DFT results

[r2SCAN+rVV10] cubic perovskite CaCsF3 (Pm-3m): K0 = 58 GPa; vs measured: bulk modulus = 50.9 GPa (from measured elastic constants)
[DFT (r2SCAN)] ZnCo3Fe8O16 (P1): K0 = 191 GPa